Crystal; Symmetry; System; Method; Result; expt.
Cu3SbSe3; Pnma; -; HSE06; atomic volume 21.2 Å³/atom; volume = 20.70 Å³/atom (diffraction)
Bi3O4Cl; C2/c; with r2SCAN cell and atomic positions; evGW0; calculated band gap 4.14 eV; band gap = 3.16 eV (powder, optical absorption edge)